| Formula | Space group | System | Functional | Result | experimental value |
|---|---|---|---|---|---|
| (110)-oriented GaSb surface | - | 11.0 Å thin film | GGA-PBE | ionization potential (IP) 4.49 eV | ionisation energy 4.91 eV ((110) face) |
| tetragonal Mg$_2$OS | #123 | - | GGA-PBE | computed lowest direct bandgap 3.051 eV | - |